ZrSi (Cmcm): theory against experiment

Volume: calculated: r2SCAN meta-GGA 20.78 Å³/atom; GGA-PBEsol 20.06 Å³/atom; PET-MAD-S 1.6 (machine-learned potential) 20.37 Å³/atom; PET-OMAD-S (machine-learned potential) 19.92 Å³/atom; PET-OMat-S (machine-learned potential) 20.78 Å³/atom; DFT-LDA 19.66 Å³/atom; GGA-PBE 20.68 Å³/atom | expt.: 17.49 Å³/atom (diffraction)